DFT results

* AlCuRb$_4$Te$_4$ (I222): HSE06 under pressure (with r²SCAN+rVV10's cells and pressures) HSE06 gap's slope with the logarithm of the volume -3.48 eV, least direct HSE06 gap's slope with the logarithm of the volume -3.48 eV
* In$_9$Ir$_2$Ba (P6/mmm): r2SCAN bulk modulus 69 GPa
* Nb$_4$LaO$_6$ (P4/mmm): r2SCAN magnetic moment 0.00 μB per atom
* ordered Zr$_{0.5}$Ti$_{0.5}$O$_2$ (P2/c): PBE volume 10.9 Å³ per atom
* BaBiF6 (C2): DD-RSH-CAM with spin-orbit coupling calculated excess of the least direct gap over the band gap by DD-RSH-CAM 0.05 eV
* beta-Al$_3$Y (R$\bar{3}$m): r2SCAN density 3.64 g/cm³, energy above competing phases 8 meV/atom, cohesive energy 4.18 eV/atom, states at Fermi level 0.31 per eV per atom; vs experiment: Al3Y (hexagonal, high-temperature): density 3.6 g/cm³
* Mn$_6$VGe$_6$ (Immm): r2SCAN density 7.47 g/cm³, energy above competing phases 82 meV/atom, cohesive energy 3.75 eV/atom, states at Fermi level 0.50 per eV per atom
* Ti2RuOs3Ge2 (P4/nmm): r2SCAN shear modulus 133.2 GPa, Young's modulus 343 GPa
* MgCaCs$_2$F$_6$ (P6$_3$/mmc): r²SCAN0 calculated band gap 10.51 eV
* calcite-type FeBO$_3$ (R$\bar{3}$c), start: r²SCAN: spin-polarised G0W0 from r²SCAN (with PBEsol+U's spin-orbit coupling added) band gap by G0W0 from r2SCAN with spin-orbit coupling 3.25 eV, splitting of the conduction edge between the spins by G0W0 from r2SCAN with spin-orbit coupling 0.00 eV, margin from the conduction edge up to the lowest empty d level by G0W0 from r2SCAN with spin-orbit coupling 0.00 eV
* Au$_2$BaF$_8$ (P$\bar{1}$): r2SCAN volume 17.8 Å³ per atom; vs experiment: Au2BaF8 (I-4): volume 16.55 Å³/atom (diffraction)
* K3SbS4 (Cmc21), gap: HSE06: the Bethe-Salpeter equation (on r²SCAN's bands) binding energy of the lowest singlet exciton by the Bethe-Salpeter equation 1.177 eV, height of the first bright exciton above the lowest singlet 519 meV, separation of the lowest singlet from the first that isn't dark 513 meV, total oscillator strength of the first bright exciton 0.32 per nm³, best-polarised oscillator strength of the first bright exciton 1.0 per nm³, height of the lowest singlet exciton above the lowest triplet 322.0 meV
* NaLaNiMoO6 (R3), element: Na, temperature: 1200, vacancies: 4: PET-OMat, by classical dynamics (remark: an upper limit) log10 of Na's tracer diffusion coefficient (or its upper limit) at 1200 K with 4% of its sites empty, in dynamics under a universal potential -7.39 cm²/s, log10 of Na's ionic conductivity (or its upper limit) at 1200 K with 4% of its sites empty, in dynamics under a universal potential -3.33 S/cm
* Rh$_4$Y$_3$Si$_4$ (I$\bar{4}$3m): r2SCAN density 6.52 g/cm³, cohesive energy 5.80 eV/atom, states at Fermi level 0.83 per eV per atom
* LiSr2F4 (P-3m1): r2SCAN density 3.59 g/cm³, energy above competing phases 29 meV/atom, cohesive energy 4.85 eV/atom, states at Fermi level 0.06 per eV per atom
* EuAlO(BO3) (P-6): r2SCAN volume 11.3 Å³ per atom